Simulation summary

chalcopyrite ZnSnP2 [I-42d]; MACE-MPA-0 (machine-learned potential); atomic volume: 23.4 A^3/atom
MoRu<sub>2</sub>Co [P4/mmm]; PBE; atomic volume: 13.4 A^3/atom
Na2PdC2 [P-3m1]; PBEsol+SOC; theoretical band gap: 0.65 eV; vs expt.: smallest direct gap = 2.09 eV (powder, diffuse reflectance)
CuGaO2 [Cmc21], +0.8% uniaxial strain along [001]; rev-vdW-DF2 (remark: doubtful); electronic density of states near the Fermi level (within about 0.2 eV): 0.152 states/eV per atom
Ge<sub>2</sub>Si [P3m1], uniaxial [11-20] strain of -1%; GFN1-xTB (tight binding); atomic volume: 23.4 A^3/atom
SrAgBi [P6<sub>3</sub>/mmc]; PET-MAD-S 1.6 (machine-learned potential); atomic volume: 30.2 A^3/atom; vs expt.: volume = 29.10 Å³/atom (diffraction)
Al<sub>7</sub>As<sub>4</sub>Sb<sub>3</sub> [R3m], (0001) in-plane biaxial strain of -0.5%; PBE; atomic volume: 26.1 A^3/atom
W<sub>4</sub>MoCAs<sub>4</sub> [P3m1]; PBEsol; electronic density of states near the Fermi level (within about 0.2 eV): 0.480 states/eV per atom
GaSe, 2D sheet; r²SCAN; a-axis length: 3.767 Å; ⟨d<sub>NN</sub>⟩: 2.452 Å; height difference Δz between the highest and lowest atoms: 4.755 Å
LiCu<sub>2</sub>F<sub>5</sub> [Cmcm], uniaxial [001] strain of +1.2%; PBEsol; electronic density of states near the Fermi level (within about 0.4 eV): 0.395 states/eV per atom; spin polarisation of the electronic states near the Fermi level: -80.92 %; largest single-site spin moment (m<sub>max</sub>): 0.717 Bohr magnetons; total energy per atom referenced to zero strain: 0.483 meV atom⁻¹; uniaxial stress (tension positive): 1.014 GPa
ordered AlAs<sub>0.6</sub>Sb<sub>0.4</sub> [C2]; PBE+D3; hole effective mass (harmonic mean over directions): 0.235 mₑ
ScAlO<sub>3</sub> [C2/m]; PBEsol; Voigt–Reuss–Hill shear modulus: 77.83 GPa; isotropic Young's modulus in the Voigt–Reuss–Hill (VRH) scheme: 201.5 GPa; VRH Poisson's ratio: 0.294; longitudinal wave speed c<sub>L</sub> in a polycrystal: 8.675 km/s; polycrystalline transverse sound velocity: 4.682 km/s; vs expt.: ScAlO3 (Pnma): transverse speed of sound = 4.86 km/s (polycrystal, bulk density 4.15 g/cm3); ScAlO3 (perovskite, Pnma): shear modulus = 140 GPa (isotropic aggregate), longitudinal speed of sound = 10.08 km/s (isotropic aggregate value)